compound  symmetry  case  method  remark  result  expt.
Lu3V3Sb4  I-43d, No. 220  -  PBE  -  maximum spin magnetic moment on a single atom 2.480 μB  -
CrSbCo2O6  Cmcm, No. 63  -  PBE+U  -  volume per atom 13.6 Å3/atom  -
ordered Ge2.5Si0.5N4  R-3m, No. 166  +2% biaxial strain in the (0001) plane  PBEsol  -  a-axis length 5.880 angstrom; lattice parameter c 14.02 angstrom; calculated density 5.974 g cm⁻³; average nearest-neighbor distance ⟨dNN⟩ 1.929 angstrom; shortest Ge–neighbor distance in the first coordination shell 1.872 angstrom; longest Ge–X distance (X = first-shell neighbor) 2.007 angstrom  -
Zn5HgS6  P3m1  -  LDA  -  average electron effective mass 0.14 m_e  -
Co2AlPb2  P-3m1, No. 164  -1% biaxial strain in the (0001) plane  LDA  -  calculated band gap Eg 0.00 eV  -
moganite (SiO2)  C2/c, No. 15  +2% uniaxial strain along [001], other dimensions held  HSE06@PBE  -  calculated minimum direct band gap 7.912 eV  unstrained SiO2 (P42/mnm): optical gap = 8.75 eV (single crystal, 290 K, optical absorption threshold)
YAl3Ga2N6  P3m1  -  r2SCAN  -  hole eff. mass (directional harmonic avg.) 0.582 m_e  -
Pt7Au  Fm-3m, No. 225  -  PBEsol  -  K0 272 GPa  -
Zr2NbHfSi4  Pm, No. 6  -  PBE  doubtful: it includes the strain energy of another functional's geometry  enthalpy of formation -0.83 eV per atom  -
sphalerite (ZnS)  -  -  r2SCAN  -  ν (Hill average) 0.301; longitudinal wave velocity of the polycrystalline aggregate 5.561 km/s; S-wave velocity of the polycrystalline material 2.967 km/s; Debye temperature from elastic constants 367.0 K  Poisson's ratio = 0.29 (sphalerite, CVD material), longitudinal speed of sound = 5.31 km/s (sphalerite), transverse speed of sound = 2.56 km/s (sphalerite, mean value for mineral), Debye temperature = 315 K (cubic, 300 K)
Ga3AlAs2Sb2  R3m, No. 160  +2.25% biaxial strain in the (0001) plane  PBE  -  a-axis length 4.340 angstrom; lattice parameter c 41.02 angstrom; calculated density 4.686 g cm⁻³; average nearest-neighbor distance ⟨dNN⟩ 2.573 angstrom; shortest Sb–neighbor distance in the first coordination shell 2.671 angstrom; longest Sb–X distance (X = first-shell neighbor) 2.698 angstrom  -
InGaSSe  R3m  +1.5% uniaxial strain along [11-20]  PBE+D3(BJ)  doubtful  average high-frequency dielectric constant 7.751; directionally averaged long-wavelength refractive index 2.784  -
Cu  Fm-3m  -  PBE  -  K0 139 GPa  bulk modulus = 140 GPa (293 K, soft)
NbMo3S4Se4  P3m1, No. 156  -  GFN1-xTB (tight binding)  doubtful: it relaxed to a cell whose proportions differ from the given one's by over 8%  density of states N(E) averaged over approximately EF ± 0.4 eV 0.283 states/eV per atom  -
C15 LaNi2  -  +1.5% biaxial strain in the (111) plane  MACE-MPA-0 (machine-learned potential)  without LO-TO splitting  maximum zone-center phonon frequency (no LO-TO splitting) 190 cm-1  -
Hf3Nb2Cr3N8  Pm, No. 6  -  r2SCAN  -  calculated band gap Eg 0.00 eV  -
MgGeP2  Pna21, No. 33  -  PBE  -  volume per atom 22.7 Å3/atom  -
MgCoO2  Pmc21, No. 26  -  r2SCAN0  -  maximum spin magnetic moment on a single atom 2.683 μB  -
CaSi2  I41/amd, No. 141  on the lattice of EuSi2  LAK  -  calculated band gap Eg 0.00 eV  unstrained CaSi2 (I41/amd): band gap = 0 eV (a metal, no gap)
ordered Ge0.75Si0.25  C2/m, No. 12  +2% uniaxial strain along [001]  PBEsol  -  calculated band gap Eg 0.19 eV  -
W3MoSe4Te4  Cm, No. 8  +0.8% biaxial strain in the (100) plane  PBE+D3(BJ)  -  a-axis length 27.15 angstrom; lattice parameter b 3.408 angstrom; lattice parameter c 5.898 angstrom; calculated density 9.178 g cm⁻³; average nearest-neighbor distance ⟨dNN⟩ 2.600 angstrom; shortest Mo–neighbor distance in the first coordination shell 2.546 angstrom  -
ZnIn2Se4  Aem2, No. 39  -2.4% biaxial strain in the (001) plane  SCAN  -  hole eff. mass (directional harmonic avg.) 0.267 m_e  -
ordered W0.25Mo0.75S2  Pmm2, No. 25  +0.75% biaxial strain in the (010) plane  GFN1-xTB (tight binding)  doubtful: it relaxed to a cell whose proportions differ from the given one's by over 8%  average electron effective mass 0.81 m_e  -
GaIn5N6  P3m1, No. 156  +1.5% biaxial strain in the (11-20) plane  PET-MAD-S 1.6 (machine-learned potential)  -  strain energy Es 5.095 meV/atom; average of the two in-plane principal stresses (tension taken as positive) 3.655 GPa  -
CdHg3S2Te2  Cmm2, No. 35  -  PBEsol  -  volume per atom 29.7 Å3/atom  -
Ga5AlN6  Pm, No. 6  -  PET-OMat-S (machine-learned potential)  -  enthalpy of formation -0.67 eV per atom  -
Pb5CdS4Se2  C2/m, No. 12  -  SevenNet-l3i5 (machine-learned potential)  -  VRH shear modulus G 20.69 GPa; Hill Young's modulus EH 53.89 GPa; ν (Hill average) 0.302; longitudinal wave velocity of the polycrystalline aggregate 3.154 km/s; S-wave velocity of the polycrystalline material 1.679 km/s; Debye temperature from elastic constants 186.1 K  -
zinc-blende AlP  F-43m, No. 216  +0.8% biaxial strain in the (110) plane  PBE  doubtful  average electron effective mass 0.33 m_e  -
H12CuPbN2O6  P-1, No. 2  -  r2SCAN  -  maximum spin magnetic moment on a single atom 0.654 μB  -
MnCo6  Cmcm, No. 63  -  vdW-DF-cx  doubtful  calculated band gap Eg 0.00 eV  -
CuCd4As3  P-6m2  at 2 GPa  LDA  -  density of states N(E) averaged over approximately EF ± 0.2 eV 0.338 states/eV per atom  -
MgHg3Zn4S8  Pm, No. 6  -  LDA  -  average electron effective mass 0.09 m_e  -